Simulation summary

When SrB5C2N2H3 in No. 36 is calculated with DFT-HSE06, the atomic volume is 9 Å³ per atom.
We ran DFT-r2SCAN on Mg3HgS2Cl4 in No. 12 and found that its atomic volume is 26 Å³ per atom.
We ran DFT-HSE06 on GeSi9 in No. 55 (non-spin-polarized) and found that its atomic volume is 21 Å³ per atom.
When Mg2Zr2C in No. 164 is calculated with DFT-r2SCAN, the atomic volume is 20 Å³ per atom.
When monoclinic Ga2O3 is calculated with DFT-HSE06, the atomic volume is 11 Å³ per atom. Experiment gives Ga2O3 (C2/m) a volume of 10.44 Å³/atom (273 K, diffraction).
We ran DFT-r2SCAN on VFe3B4 in No. 115 and found that its atomic volume is 8 Å³ per atom.
When Mn2Ti2F15 in No. 4 is calculated with r2SCAN+U+rVV10, the atomic volume is 15 Å³ per atom.
We ran DFT-r2SCAN on TaSe2S in P21/m and found that its atomic volume is 21 Å³ per atom.